How well do first-principles methods describe Pb2VO2F5 (P-1)?

Volume
- calculated, PBE+U: 15.26 Å³/atom
- calculated, r²SCAN: 14.43 Å³/atom
- calculated, GGA-PBE: 15.28 Å³/atom
- lab: 14.36 Å³/atom (100 K, diffraction)